How well do first-principles methods describe YPS4 (I41/acd)?

### Volume
| source | value | notes |
|---|---|---|
| experiment | 22.47 Å³/atom | diffraction |
| DFT-r2SCAN | 22.94 Å³/atom | calculated |
| r2SCAN+rVV10 | 22.49 Å³/atom | calculated |
| DFT-HSE06 | 22.98 Å³/atom | calculated |